crystal, symmetry, system, measured, functional, remark, result
GaS, R-3m, +1% biaxial strain in the (10-10) plane, -, r²SCAN+D3(BJ), -, mean electron mass 0.52 m_e
BiHg₂InSr, "C2/m, no. 12", "biaxial ε_∥ = -1%, (010) plane", -, HSE, doubtful, density of states within about 0.2 eV of the Fermi level 0.124 states/eV per atom
Ge₄Hf₂Ni₄Ti, "Immm, no. 71", "+1.6% strain along [010], no Poisson relaxation", -, HSE, -, calculated band gap 0.00 eV
MgAsP, C222, +1.5% shear strain between [001] and [010], -, DSH, -, calculated band gap 1.81 eV
La₃NiRh₂Sn₃, "P6̄2m, no. 189", -, -, LDA, -, calculated band gap 0.00 eV
Mo₃S₂Te₆Ti, "P3m1, no. 156", pressure: 3 GPa, -, rev-vdW-DF2, -, density of states within about 0.4 eV of the Fermi level 0.390 states/eV per atom
HfNi₄Sb₄Ti₂, "Ama2, no. 40", -, -, r²SCAN, -, volume 18.8 Å³/atom
RhSnTa₄, "I422, no. 97", -, -, HSE12s, -, density of states within about 0.2 eV of the Fermi level 0.701 states/eV per atom
Al₂Ru, "I4/mmm, no. 139", +1% [001] uniaxial strain, -, GGA-PBEsol, -, volume 13.7 Å³/atom
CO2, P42/mnm, at 2 GPa, -, HSE06+D3, -, lowest optical phonon at the zone centre (negative if imaginary) 114.7 cm⁻¹
Cr5Co, Cmmm, -, -, MEAM (force field), -, lowest optical phonon at the zone centre (negative if imaginary) 93.96 cm⁻¹
IrMoNi, "P2₁/m, no. 11", -, -, HSEsol, -, volume 12.9 Å³/atom
Zn4S2SeTe, Pm, -2.4% biaxial strain in the (001) plane, -, rSCAN, -, calculated band gap 1.02 eV
orthorhombic AgCNS, -, +2% [001] uniaxial strain, "AgCNS (C2/c): band gap = 3.4 eV (powder, nanostructure, diffuse reflectance)", GGA-PBEsol, -, calculated band gap 2.18 eV
K2Hg2STeSe, Cm, -, -, PBEsol0, -, calculated band gap 1.87 eV
Ga₅HfMn₂, "I4/mmm, no. 139", ferromagnetic (110) sheets with alternating magnetization, -, r²SCAN, -, density 8.521 g/cm³; mean distance to the nearest neighbour 2.630 Å
CuNi₂PdSn₄, "P3̄m1, no. 164", -, -, HSE, -, calculated band gap 0.00 eV
Zr6RuSi2, P-62m, -, -, r²SCAN, -, energy of formation -0.61 eV/atom
Al₂Mg₂MnS₆, "C2/m, no. 12", -, -, HSE, doubtful: it includes the strain energy of another functional's geometry, energy of formation -1.28 eV/atom
Zr2Ag2In3Sn, Fmmm, -, -, SevenNet-0 (machine-learned potential), -, volume 21.6 Å³/atom
PbZn5S4Te2, R3, -, -, GGA-PBEsol, -, hole mass (harmonic mean over directions) 0.440 m_e; median energy of the optical transitions 4.722 eV
FeNi₈Pt₂, "C2/m, no. 12", -, -, r²SCAN, -, volume 11.6 Å³/atom
Fe2Ni7, P-62m, -1.2% biaxial strain in the (10-10) plane, -, PBEsol+DMFT, -, largest lasting moment of a d shell in the paramagnet 2.379 μB; largest instantaneous moment of a d shell 2.667 μB
CGeLaSiW₂, "P4mm, no. 99", in the LaCr₂SiGeC lattice, -, HISS, -, calculated band gap 0.00 eV